Simulation summary

compound & space group & case & measured & method & calculated smallest direct gap [eV] \\
\hline
Cu$_{3}$BiS$_{3}$ & No. 148 & - & Cu3BiS3 (P212121): smallest direct gap 1.18 eV (film, 80 K, optical absorption onset) & WC & 0.649 \\
ZnSiN$_{2}$ & No. 156 & - & - & HSE06 & 2.004 \\
Ge$_{2}$PBr & - & two-dimensional crystal, biaxially strained in plane by +2% & - & HSEsol & 1.658 \\
rutile MgF2 & P42/mnm & -1% biaxial strain in the (001) plane & unstrained MgF2 (P42/mnm): band gap 12.4 eV (reflectance) & HSE06@PBE & 9.405 \\
wurtzite AlAs & No. 186 & with the lattice vectors of GaAs & unstrained AlAs (F-43m): smallest direct gap 3.02 eV (300 K) & WC & 1.752 \\
InGaN2 & P3m1 & at 6 GPa & In0.5Ga0.5N (alloy, wurtzite, P63mc): band gap 1.75 eV (film, 295 K, optical absorption) & HSEsol & 1.404 \\
Bi$_{3}$AsSeTe$_{5}$ & No. 8 & with the lattice vectors of Bi$_{3}$SbSeTe$_{5}$ & - & HSE06@PBE & 0.994 \\
Sn$_{2}$ZnCdO$_{6}$ & No. 146 & +2.25% uniaxial deformation along [0001] & - & RPBE & 1.498 \\
Cs2SnGeI6 & P4/m & -2% uniaxial strain along [100] & Cs2SnGeI6 (alloy, R3m): band gap 1.5 eV (film, optical absorption) & HSE06@PBE & 0.635 \\
SiC7 & P-43m & +2% biaxial strain in the (001) plane & - & non-SCC DFTB+LJ (tight binding) & 5.356 \\
SnSi$_{5}$Ge$_{6}$ & No. 6 & +1.6% uniaxial deformation along [100] & - & HSE06@PBE & 0.835 \\
SnCdTl$_{2}$Te$_{4}$ & No. 121 & -0.75% uniaxial deformation along [110] & - & PBE0@PBE & 1.649 \\
Al$_{4}$SbPAs$_{2}$ & No. 6 & - & - & PBE & 0.705 \\
TaYO$_{4}$ & No. 4 & +2% biaxial strain in (001), no Poisson relaxation & unstrained TaYO4 (C2/c): optical gap 5.0 eV (single crystal, absorption edge from Tauc plots of polarized transmittance) & HSE06@PBE & 5.185 \\
Hg$_{3}$Cu$_{6}$As$_{4}$S$_{12}$ & No. 146 & -1% uniaxial deformation along [0001] & - & HSEsol & 1.297 \\
Zn$_{2}$SrP$_{2}$ & No. 164 & under +3% shear between [11$\bar{2}$0] and [0001] & unstrained Zn2SrP2 (P-3m1): smallest direct gap 1.89 eV (powder, diffuse reflectance) & HSE06@PBE & 1.747 \\
AgInAsCl & R3m & - & - & AM05 & 0.230 \\
W$_{4}$Se$_{7}$Te & No. 8 & - & - & PBE+D3(BJ) & 1.108 \\
zinc-blende CdSe & - & - & band gap 1.7 eV (zincblende, 300 K) & HSE06 & 1.095 \\
SeICl & No. 148 & - & - & PBE & 1.247 \\
LiAsF$_{6}$ & No. 148 & - & - & r²SCAN & 6.468 \\
AuK$_{2}$SbCl$_{6}$ & No. 225 & - & - & optB88-vdW & 1.454 \\
Zn$_{3}$Mg$_{4}$O$_{7}$ & No. 166 & R$\bar{3}$m atomic arrangement with 43% mixed pairs & - & vdW-DF2 & 2.862 \\
LaAgSeTe & P21/c & - & - & WC & 0.611 \\